r²SCAN+rVV10 gives Hf<sub>2</sub>TaRe (Fm-3m) a V/N of 18.4 Å³/atom.

r2SCAN gives HfSiTe (P4/nmm) an E<sub>f</sub> of -0.79 eV per atom.

r²SCAN+rVV10 predicts that SrLa<sub>2</sub>ON<sub>2</sub> (P3m1) has an E<sub>f</sub> of -2.05 eV per atom.

HSE06 predicts that AgScSe2 (R-3m) has an E<sub>f</sub> of -1.25 eV per atom.

r²SCAN+rVV10 gives Mn<sub>3</sub>GeSeS<sub>3</sub> (R3m) a largest principal effective mass of holes of 0.12 mₑ, an energy separation to the next band at the valence band maximum of 1.59 eV, a minimum energy separation to the next conduction band for states near the CBM of 0.02 eV and a minimum VB1–VB2 splitting over states near the VBM of 1.50 eV.

r2SCAN gives Y<sub>2</sub>Ti<sub>3</sub>MoO<sub>12</sub> (P2<sub>1</sub>/c) an E<sub>f</sub> of -3.28 eV per atom.

r²SCANh predicts that Li<sub>4</sub>SrBi<sub>2</sub> (P6<sub>3</sub>/mmc) has a calculated smallest direct band-gap energy E<sub>g</sub>,dir of 1.47 eV and a density ρ of 5.15 g cm⁻³.

HSE06 gives tetragonal YOCl (P4/nmm) a net magnetization of 0.00 μB/atom.

r2SCAN predicts that RbMoO3(IO3) (Pna21) has an E<sub>f</sub> of -1.50 eV per atom.

PBE predicts that LiFe2P2 (I4/mmm) has a net magnetization of 0.00 μB/atom.

r²SCAN+rVV10 predicts that Hf<sub>3</sub>Cd<sub>2</sub>B<sub>4</sub> (P-3m1) has a photon-energy span of the hyperbolic band of 0.00 eV, a C*<sub>ab</sub> of 3, a lightness L* of 80, an a* of 1, a colour coordinate b* of 3 and a minimum plasma energy over polarizations of 2.43 eV.

HSE06 gives Ga<sub>2</sub>Se<sub>3</sub> (C2/m) a calculated smallest direct band-gap energy E<sub>g</sub>,dir of 0.25 eV, a density ρ of 5.45 g cm⁻³ and a decomposition energy ΔE<sub>d</sub> (compound minus competing phases) of 155 meV/atom. In experiments on Ga2Se3 (α, sphalerite, F-43m), the smallest direct gap is 2.1 eV.

r²SCAN+rVV10 predicts that CaAuSCl (Cmme) has a calculated energy band gap of 1.26 eV.

Boltzmann equation in PET-MAD (on a structure that the potential relaxed and DFT didn't) predicts that KNa<sub>3</sub>S<sub>4</sub> (P-3m1) (temperature: 300) has an isotropic average of the lattice thermal conductivity κ<sub>l</sub> at room temperature from MLP-based BTE calculations of 1.80 W/(m K), a largest principal value of the lattice thermal conductivity tensor at room temperature (machine learning interatomic potential, phonon BTE) of 2.10 W/(m K), a min. principal κ<sub>L</sub> (300 K, BTE, MLIP) of 1.30 W/(m K), a highest-to-lowest directional ratio of lattice thermal conductivity κ<sub>l</sub> at room temperature obtained by solving the BTE with a machine learning potential (MLP) of 1.63, an average isotopically pure lattice thermal conductivity at room temperature (BTE, machine-learning potential) of 1.80 W/(m K) and an average fractional linewidth Γ/ω at room temperature from the phonon BTE with an ML potential of 4.4 %.

r2SCAN gives L12 YPd<sub>3</sub> (Pm-3m) a V/N of 17.2 Å³/atom. Experimentally, it has a volume of 16.83 Å³/atom (diffraction).

r2SCAN predicts that K<sub>2</sub>LiCuSi<sub>4</sub> (Ama2) has a wavenumber of the most intense Raman band of 399 cm-1, a scattering efficiency S of the strongest band at Raman shifts above 50 cm⁻¹ of 18369.2 10⁻⁹ per cm and steradian, a differential Raman cross-section per unit volume summed over all non-LO lines above 50 cm⁻¹ of 52882.9 10⁻⁹ per cm and steradian, an integrated intensity of the dominant Raman line normalised to the sum over all lines above 50 cm⁻¹ (LO lines excluded) of 35 % and a frequency of the highest optical mode at q = 0 neglecting LO–TO splitting of 494 cm-1.